First-principles data

Ag6YEr (R-3m) | DFT (PBEsol) | mean atomic volume: 19.6 Å³/atom
TlLi (Fd-3m) | AM05 | calculated energy band gap: 0.00 eV
GaScN2 (Pna2_1) | B3LYP | calculated energy band gap: 4.91 eV
AlGa2In2N5 (C222) | PET-OMAD-S (machine-learned potential) | G_VRH: 74.55 GPa | Hill-averaged Young's modulus: 193.7 GPa | maximum zone-centre phonon frequency ω_max of the modelled cell: 699.5 cm^-1 | energy per atom referenced to the Imm2 atomic arrangement: -0.957 meV atom⁻¹ | isotropic Poisson ratio (VRH): 0.299 | empirical Vickers hardness estimate: 11.26 GPa
ZrPtS4, sheet, +1% uniaxial strain in its plane, at right angles to a shortest lattice vector | GLLB-SC | calculated lowest direct bandgap: 1.754 eV
Cu (Fm-3m) | r2SCAN meta-GGA | elastic constant C44: 92.40 GPa | isotropic Poisson ratio (VRH): 0.342 | vL (polycrystal): 5.114 km/s | polycrystalline shear wave velocity: 2.508 km/s | Debye temperature derived from elastic moduli: 372.2 K; vs measured: C44 = 75.4 GPa (at room temperature, by averaging published measurements, on single crystals), Poisson's ratio = 0.33 (fcc, polycrystal), longitudinal speed of sound = 5.01 km/s (298 K), transverse speed of sound = 2325 m/s (293 K), Debye temperature = 315 K (fcc, 298 K)
Al2Ni9Nb (P4/mmm), -1.5% uniaxial strain along [100] | PW91 (remark: doubtful) | density of states within about 0.4 eV of the Fermi energy: 0.492 states/eV per atom
delta-WN (P-6m2), -1.5% biaxial strain in the (11-20) plane, other dimensions held | DFT (PBEsol) | density of states within about 0.2 eV of the Fermi energy: 0.470 states/eV per atom | average electron speed at the Fermi level: 7.501 10⁵ m/s | strain energy: 14.96 meV atom⁻¹ | average in-plane stress (σxx + σyy)/2 (tensile > 0): -16.14 GPa
Ba2ZrSnO6 (P4/mmm), +2.4% biaxial strain in the (110) plane | DFT (PBEsol) | lowest optical phonon frequency at Γ (imaginary shown as negative): 64.02 cm^-1 | orientationally averaged electronic relative permittivity εr,∞: 4.740 | n∞ (orientational average): 2.177
Al2Sc3N5 (R-3m), +4.5% shear strain between [1-100] and [0001] | DFT (PBEsol) | mean distance to the closest neighbouring atom: 2.087 Å | smallest first-neighbour distance of aluminum: 2.036 Å | maximum distance from Al to its first-shell neighbors: 2.128 Å
NiCdAg3Se4 (P-43m), +0.5% uniaxial strain along [001] | DFT-LDA | calculated energy band gap: 0.00 eV
cubic perovskite strontium stannate, at 2.5 GPa | GW (G0W0 from PBE) | calculated energy band gap: 3.30 eV; vs measured: SrSnO3 (perovskite, Pnma) at ambient pressure: optical gap = 4.06 eV
AlGaBP3 (C222_1), +3% shear strain between [010] and [001] | DFT (PBEsol) | harmonic average of the effective mass of holes over crystal directions: 0.340 m_0
W2GeSi3 (Amm2), +2% uniaxial strain along [100], other dimensions held | DFT (PBEsol) (remark: doubtful: the k-mesh, or the interpolation on it, may be too coarse) | density of states within about 0.2 eV of the Fermi energy: 0.127 states/eV per atom
ScIn2AlN4 (P3m1) | PBEsol0 | calculated lowest direct bandgap: 2.588 eV
GeSi2O6 (C2), +1.2% uniaxial strain along [001] | DFT (PBEsol) | cell length a: 8.633 Å | b lattice parameter: 4.927 Å | unit-cell edge length c: 5.578 Å | density: 3.147 g/cm³ | mean distance to the closest neighbouring atom: 1.639 Å | average strain perpendicular to the loading direction: -0.234 %
rhombohedral barium titanate, -1.5% uniaxial strain along [0001] | DFT (PBE) | strain energy: 2.107 meV atom⁻¹ | tension-positive uniaxial stress: -3.110 GPa
CrGeTe2 (Pnnm), +1.6% biaxial strain in the (001) plane | DFT (PBE) | mean atomic volume: 25.9 Å³/atom
NbTa5C6 (P-6), at 3 GPa | DFT-LDA | density of states within about 0.4 eV of the Fermi energy: 0.518 states/eV per atom
Sc2Hf2O5Se2 (I4/mmm), at 4 GPa | r2SCAN meta-GGA | mean atomic volume: 15.5 Å³/atom
Y2MgGe2 (P4/mbm) | LAK | density of states within about 0.2 eV of the Fermi energy: 0.231 states/eV per atom
W3GeSi5 (Fmm2), at 12 GPa | r2SCAN meta-GGA | cell length a: 4.495 Å | b lattice parameter: 13.48 Å | unit-cell edge length c: 7.757 Å | density: 10.80 g/cm³ | mean distance to the closest neighbouring atom: 2.560 Å | smallest first-neighbour distance of silicon: 2.545 Å
AlInN2 (R-3m), -0.5% biaxial strain in the (0001) plane | CHGNet 0.3.0+D3(BJ) (machine-learned potential) | strain energy: 0.601 meV atom⁻¹ | average in-plane stress (σxx + σyy)/2 (tensile > 0): -1.770 GPa
molybdenum disulfide, nanosheet, +3% uniaxial strain along a shortest lattice vector | GLLB-SC | calculated lowest direct bandgap: 2.253 eV
Sn3HfO6 (P4/mmm) | DFT-LDA | mean atomic volume: 13.3 Å³/atom
VTaSe5 (I4mm) | MACE-MPA-0 (machine-learned potential) | lowest optical phonon frequency at Γ (imaginary shown as negative): -60.85 cm^-1
HgZn3STe3 (P3m1) | Stillinger-Weber (force field) | elastic constant C44: 20.37 GPa
Sn2BiLiO6 (P4/mmm) | DFT (PBE) | elastic constant C33: 272.6 GPa | elastic constant C44: 51.65 GPa | isotropic Poisson ratio (VRH): 0.301 | vL (polycrystal): 5.901 km/s | polycrystalline shear wave velocity: 3.149 km/s | Debye temperature derived from elastic moduli: 440.4 K
Al2YScO6 (Fm-3m) | MACE-MPA-0 (machine-learned potential) | mean atomic volume: 9.9 Å³/atom
CdZn2Mg3Se6 (P31m) | HSEsol | calculated energy band gap: 2.52 eV
SnK2O2 (Immm) | DFT (PBEsol) | mean atomic volume: 20.2 Å³/atom
YSc2In3N6 (C2/m) | DFT (PBEsol) | E_f: -0.88 eV/atom